[MACE-MPA-0 (machine-learned potential)] hexagonal Ti5CN4 (P-6m2): shear modulus (Hill average) = 98.51 GPa, Young's modulus (Hill average) = 264.7 GPa, elastic constant C11 = 526.1 GPa, elastic constant C12 = 181.1 GPa, elastic constant C13 = 117.3 GPa, elastic constant C33 = 652.6 GPa [measured: Ti5CN4 (alloy, Fm-3m): Young's modulus = 451 GPa (298 K, sound velocity)]
[PBEsol] orthorhombic LaCuC2 (Cmcm): lowest optical phonon at the zone centre (negative if imaginary) = -200.6 cm⁻¹
[vdW-DF2] tetragonal Ba2GaO4 (I4/mmm): computed band gap = 0.0 eV
[LDA] Hf2MoNi (P4/mmm), on the lattice of Hf2MoPd: density of states within about 0.2 eV of the Fermi level = 0.861 states/eV per atom, mean Fermi velocity = 3.549 10⁵ m/s
[r2SCAN] trigonal CsZnSbCl6 (P312): lattice constant a = 6.688 Å, lattice constant c = 7.833 Å, density = 2.915 g/cm³, mean distance to the nearest neighbour = 2.611 Å, mean distance from Cl to its 2 nearest neighbours = 2.572 Å
[HSE06] orthorhombic Mg4HgSeTe4 (Imm2): volume = 33 Å³ per atom
[r2SCAN] trigonal GaGe2SbSe5 (P3m1), lattice fixed to that of ScGe2SbSe5: density of states within about 0.2 eV of the Fermi level = 0.234 states/eV per atom
[rMS-RPBEl] Ta2Mo2CN3 (Pm) (remark: doubtful: it includes the strain energy of another functional's geometry): energy of formation = -0.6 eV per atom